DFT results

ZrO2 (P42/nmc), -0.5% biaxial strain in the (001) plane | HSE06@PBE | theoretical direct gap E_g,dir: 6.229 eV; vs observed: ZrO2 (tetragonal, P42/nmc): smallest direct gap 5.87 eV (film, nanostructure, 5 nm layers in Al2O3 nanolaminate, Al2O3 absorption subtracted, optical transmission and reflection)
Si2GeO6 (C2) | revPBE+D3(BJ) | m_e*: 0.56 m0
Ga2In2P3Sb (Amm2), Pm ordered phase | GGA-PBEsol | unit-cell edge length a: 4.118 Å | cell length b: 8.190 Å | unit-cell parameter c: 11.74 Å | calculated density: 4.897 g/cm^3 | average nearest-neighbor distance ⟨d_NN⟩: 2.459 Å
AsO4P (Cmcm) | GGA-PBE | m_e*: 0.58 m0
calcium sulphide (F-43m) | GGA-PBE | atomic volume: 31 Å^3/atom; vs observed: CaS (Fm-3m): volume 23.03 Å³/atom (diffraction)
AgCuPtSn (F-43m) | GGA-PBE | DOS within ~0.2 eV of E_F: 0.352 states/eV per atom | ⟨v_F⟩: 9.440 10⁵ m/s
Co3Fe2Pd3 (P-4m2) | EAM (force field) | atomic volume: 13 Å^3/atom
ScInN2 (P3m1) | GW (G0W0@PBE) | theoretical band gap: 2.1 eV